TaIrCu4 (space group F-43m) by LDA -> density of states within about 0.2 eV of the Fermi level 0.235 states/eV per atom
CaAu2In2 (space group I4/mmm) by GGA-PBEsol -> resistivity times mean free path, ρλ (along c) 11.34 10⁻¹⁶ Ω m²
MgTe (space group #216), (111) biaxial strain, ε = -1% by DD-r2SCANH -> theoretical smallest direct gap 3.950 eV [measured: unstrained MgTe (F-43m): band gap = 3.67 eV (2 K)]
TaTlRa$_2$O$_6$ (space group #225) by r²SCAN -> volume 15.4 Å³ per atom
CoRuVSi$_3$ (space group #160), at a pressure of 3 GPa by HSE -> volume 13.6 Å³ per atom
Al$_2$Cu$_3$Ag$_2$ (space group #12) by r²SCAN -> lowest optical phonon at the zone centre (negative if imaginary) 74.82 cm⁻¹
Be$_2$LiNaSb$_2$ (space group #164), uniaxially strained by +3.6% along [11$\bar{2}$0] by GW (G0W0@HSE06) -> theoretical smallest direct gap 1.962 eV
Ag$_2$BaSiSe$_2$S$_2$ (space group #42) by optB88-vdW (remark: doubtful: the cell and its end members may not have kept one structure) -> energy of mixing from BaAg2SiSe4 and BaAg2SiS4 in the I-42m structure 6.515 meV/atom
Mo$_3$TaTi$_2$ (space group #65), uniaxially strained by +2% along [100] by LDA -> density of states within about 0.2 eV of the Fermi level 1.308 states/eV per atom, energy relative to the unstrained cell 2.006 meV/atom, uniaxial stress, positive in tension 2.377 GPa
orthorhombic Sn4SSeTe2 (space group #25) by GGA-PBEsol -> lowest optical phonon at the zone centre (negative if imaginary) -89.72 cm⁻¹
Mg8SeSTe6 (space group Pm, no. 6), -2% uniaxial strain along [010] by r2SCAN+D3(BJ) -> volume 30.4 Å³ per atom
AgAu$_2$Nb (space group #123) by GGA-PBEsol -> bulk modulus 164 GPa
Cu$_3$Pd$_2$Ba (space group #191) by LDA -> formation energy -0.22 eV per atom
Mo$_2$ZrO$_8$ (space group #15), uniaxially strained by -2.4% along [010] by r²SCAN -> energy relative to the unstrained cell 1.522 meV/atom, uniaxial stress, positive in tension -1.563 GPa
MgS (space group #186), initial structure: P63mc by PET-OMAD-S (machine-learned potential) (remark: without LO-TO splitting) -> highest zone-center phonon frequency 403 cm⁻¹ [measured: MgS (Fm-3m): highest zone-centre phonon = 240 cm⁻¹ (infrared spectroscopy)]
Ba$_3$GeO$_5$ (space group #215) by HSE -> theoretical smallest direct gap 3.877 eV
ZnNiPdLa (space group #160) by HSE (remark: without LO-TO splitting) -> highest zone-center phonon frequency 210 cm⁻¹
Sn$_3$Si$_2$Ge (space group #44), (001) biaxial strain, ε = -0.5% by HSE -> theoretical band gap 0.75 eV
ZnZrGe$_2$ (space group #129) by GGA-PBEsol -> formation energy -0.52 eV per atom
ZnCsAs (space group #187) by HSE -> theoretical band gap 1.01 eV
ZnCdMg$_2$O$_4$ (space group #115), at a pressure of 6 GPa by evGW0@r2SCAN -> theoretical band gap 3.60 eV
SnAu$_5$ (space group #5) by GGA-PBEsol -> density 17.08 g/cm³, mean distance to the nearest neighbour 2.889 Å, lattice constant a 8.845 Å, lattice constant b 5.085 Å, lattice constant c 5.648 Å, β of the conventional cell 122.3 ° [measured: SnAu5 (ζ', hcp, R32): density = 17.08 g/cm³]
KCs$_4$ClI$_4$ (space group #71) by r²SCAN -> highest zone-centre vibration of the computed cell 128.4 cm⁻¹
NbAu2 (space group P6/mmm), at 8 GPa by LDA -> volume 16.0 Å³ per atom [measured: NbAu2 (P6/mmm) at ambient pressure: volume = 16.89 Å³/atom (diffraction)]